{"formula": "tantalum titanium silicide TaTi3Si4", "sg": "Pm", "xc": "r2SCAN+SOC", "formation energy [eV per atom]": -0.73}
{"formula": "Ca2Rh3", "sg": "Immm", "xc": "GGA-PBEsol", "lowest optical phonon at the zone centre (negative if imaginary) [cm⁻¹]": 79.23}
{"formula": "SiC", "sg": "P3m1", "case": "-1.5% [11-20] uniaxial strain", "xc": "HISS", "theoretical smallest direct gap [eV]": 4.407, "energy relative to the unstrained cell [meV/atom]": 3.869, "uniaxial stress, positive in tension [GPa]": -8.241, "measured": "unstrained SiC (3C, F-43m): smallest direct gap = 5.8 eV (X5v-X1c critical point transition, assigned with band calculation, reflectivity)"}
{"formula": "In4P3Bi", "sg": "P-43m", "xc": "revPBE0", "volume [Å³ per atom]": 28.7}
{"formula": "magnesium yttrium copper silicide MgYCu2Si2", "sg": "P-3m1", "xc": "PET-OMat-S (machine-learned potential)", "shear modulus (Hill average) [GPa]": 56.44, "Young's modulus (Hill average) [GPa]": 140.4, "elastic constant C11 [GPa]": 210.7, "elastic constant C12 [GPa]": 67.54, "elastic constant C13 [GPa]": 50.45, "elastic constant C33 [GPa]": 110.9}
{"formula": "LiO", "sg": "P42/mnm", "xc": "AM05", "volume [Å³ per atom]": 10.0, "measured": "LiO (P63/mmc): volume = 8.37 Å³/atom (diffraction)"}
{"formula": "Mg2Al2S3Te2", "sg": "P-3m1", "case": "under an applied pressure of 1.5 GPa", "xc": "rVV10", "volume [Å³ per atom]": 23.7}
{"formula": "AgBO2", "sg": "I-42d", "xc": "MACE-MPA-0 (machine-learned potential)", "lowest optical phonon at the zone centre (negative if imaginary) [cm⁻¹]": 108.1}
{"formula": "magnesium cadmium vanadium oxide MgCdV2O7", "sg": "C2", "xc": "SCAN+rVV10", "volume [Å³ per atom]": 12.9}
{"formula": "W-Cu compound WCu5", "sg": "R32", "xc": "GGA-PBEsol", "density of states within about 0.2 eV of the Fermi level [states/eV per atom]": 0.834, "spin polarisation near the Fermi level [%]": 5.77, "shear modulus (Hill average) [GPa]": 45.55, "Young's modulus (Hill average) [GPa]": 126.7, "elastic constant C11 [GPa]": 282.2, "elastic constant C12 [GPa]": 173.7}
{"formula": "hexagonal GeSb4Te7", "sg": "P-3m1", "case": "-0.75% [11-20] uniaxial strain", "xc": "rVV10", "volume [Å³ per atom]": 33.0}
{"formula": "Ag2PS3", "sg": "Imm2", "xc": "r²SCAN", "density of states within about 0.2 eV of the Fermi level [states/eV per atom]": 0.097}
{"formula": "tin silicide SnSi7", "sg": "Cmm2", "xc": "r²SCAN", "bulk modulus [GPa]": 80}
{"formula": "In-Au-Sn compound In2AuSn2", "sg": "P3m1", "xc": "r2SCAN+SOC", "formation energy [eV per atom]": -0.06}
{"formula": "Ir7Cu", "sg": "Fm-3m", "xc": "GFN1-xTB (tight binding)", "bulk modulus [GPa]": 191}
{"formula": "Co3Al", "sg": "Pm-3m", "xc": "r²SCAN", "volume [Å³ per atom]": 11.5}